[GGA-PBEsol] AuPt (P-6m2), lithium atom occupying a gold lattice site (Li_Au), 1 out of 18: a-axis lattice constant = 2.772 angstrom, lattice constant c = 4.769 angstrom, mean dopant-site bond length (CN = 12) = 2.786 angstrom, volumetric strain based on volume per atom = -0.845 %
[GGA-PBE] MoTiLi2O6 (R3), zinc atom occupying a lithium lattice site (Zn_Li) (6-fold site), doped with 12.5% zinc: a-axis lattice constant = 5.113 angstrom, lattice constant c = 13.78 angstrom, mean dopant-site bond length (CN = 6) = 2.132 angstrom, volumetric strain based on volume per atom = 0.358 %
[GGA-PBE] ZnMg3O4 (Cmmm), gallium atom occupying a zinc lattice site (Ga_Zn), 1 out of 4: a-axis lattice constant = 6.071 angstrom, b-axis length = 8.586 angstrom, lattice constant c = 3.039 angstrom, mean dopant-site bond length (CN = 6) = 2.172 angstrom, volumetric strain based on volume per atom = 1.698 %
[GGA-PBE] Ru4GeSi3 (R3), manganese atom occupying a ruthenium lattice site (Mn_Ru) (next to 1 Ge, 6 Ru and 6 Si), 1 out of 16: a-axis lattice constant = 6.705 angstrom, lattice constant c = 8.326 angstrom, mean dopant-site bond length (CN = 13) = 2.696 angstrom, volumetric strain based on volume per atom = -0.695 %
[GGA-PBEsol] hcp aluminium (P6_3/mmc): a-axis lattice constant = 2.843 angstrom, lattice constant c = 4.676 angstrom
[GGA-PBE] B1 scandium monoantimonide: a-axis lattice constant = 5.891 angstrom; vs measured: a = 5.859 Å (NaCl type)
[GGA-PBEsol] InNaTe2 (I4/mcm): a-axis lattice constant = 8.219 angstrom, lattice constant c = 7.124 angstrom, D_calc = 5.425 g cm⁻³, average nearest-neighbor distance = 2.987 angstrom, closest atom–atom distance = 2.822 angstrom; vs measured: a = 8.33 Å
[rev-vdW-DF2] SnGeSb4Te8 (R-3m), arsenic atom occupying a tellurium lattice site (As_Te) (site 4 of 4), doped with 4.17% arsenic: a-axis lattice constant = 4.307 angstrom, lattice constant c = 81.50 angstrom, mean dopant-site bond length (CN = 6) = 2.884 angstrom, volumetric strain based on volume per atom = -1.933 %
[GGA-PBEsol] Al2Ga2Sr (C2/m): a-axis lattice constant = 11.81 angstrom, b-axis length = 4.405 angstrom, lattice constant c = 8.808 angstrom, β (conventional cell) = 112.4 deg
[PBE+D3(BJ)] InS (P63/mmc), Zn substituting for In, 1 in 16: a-axis lattice constant = 3.871 angstrom, lattice constant c = 15.89 angstrom, mean dopant-site bond length (CN = 4) = 2.430 angstrom, volumetric strain based on volume per atom = -1.696 %
[GGA-PBEsol] lithium gallium disulfide (Pmn2_1): a-axis lattice constant = 3.803 angstrom, b-axis length = 7.950 angstrom, lattice constant c = 5.363 angstrom
[DFT-LDA] InAl4As4Sb (Imm2): a-axis lattice constant = 4.106 angstrom, b-axis length = 4.106 angstrom, lattice constant c = 29.01 angstrom, D_calc = 4.375 g cm⁻³, average nearest-neighbor distance = 2.487 angstrom, closest atom–atom distance = 2.453 angstrom
[GGA-PBE] InCdNiLi (F-43m): a-axis lattice constant = 6.384 angstrom, D_calc = 7.478 g cm⁻³, average nearest-neighbor distance = 2.764 angstrom, closest atom–atom distance = 2.764 angstrom
[r2SCAN+D3(BJ)] Bi3SbTe6 (Cm): a-axis lattice constant = 7.560 angstrom, b-axis length = 4.365 angstrom, lattice constant c = 21.00 angstrom
[GGA-PBE] Al2YInN4 (P-42m): a-axis lattice constant = 4.718 angstrom, lattice constant c = 4.900 angstrom
[GGA-PBEsol] PbTi3 (P6_3/mmc), magnesium atom occupying a lead lattice site (Mg_Pb), 25% Mg doping, +1.2% biaxial strain in the (0001) plane: a-axis lattice constant = 5.974 angstrom, lattice constant c = 4.693 angstrom, mean dopant-site bond length (CN = 12) = 2.957 angstrom, volumetric strain based on volume per atom = -0.238 %